HgZnSeTe (space group R3m), (0001) plane strained biaxially by -1.2% by PET-OMAD-S+D3(BJ) (machine-learned potential) -> atomic volume 26.9 Å³/atom
Hf3ZrS7Se (space group Cm), uniaxial strain ε = +2.4% along [010] by PET-OMat-S+D3(BJ) (machine-learned potential) -> atomic volume 22.3 Å³/atom
TaW2 (space group Fmmm), +1.5% biaxial strain in the (001) plane by DFT-PBEsol -> atomic volume 16.5 Å³/atom
TiSiN2O (space group Cc) by DFT (r2SCAN) -> atomic volume 14.1 Å³/atom
Ag2InSn (space group P3m1), -1% biaxial strain in the (0001) plane by SevenNet-0 (machine-learned potential) -> atomic volume 22.6 Å³/atom
TaNbN2 (space group Imm2) by MACE-MPA-0 (machine-learned potential) -> atomic volume 11.0 Å³/atom
Ba2LaNbO6 (space group C2/m) by PBE+D3(BJ) -> atomic volume 16.1 Å³/atom [experiment: volume 16.10 Å³/atom (diffraction)]
zirconium disilicide (ZrSi2) (space group I4/mmm) by PBE+SOC -> atomic volume 16.5 Å³/atom [experiment: ZrSi2 (Cmcm): volume 16.71 Å³/atom (diffraction)]